Calculated properties

| compound | symmetry | functional | longitudinal speed of sound [km/s] | transverse speed of sound [km/s] | Debye temperature [K] | measured |
|---|---|---|---|---|---|---|
| Heusler LiPd2Ge | Fm-3m | PBEsol | 4.54 | 1.91 | 251 | Debye temperature = 244 K (from the heat capacity's T³ term, on a polycrystal) |
| full-Heusler Ni2HfSn | Fm-3m | OFR2 | 4.61 | 2.14 | 287 | Debye temperature = 280 K (Heusler) |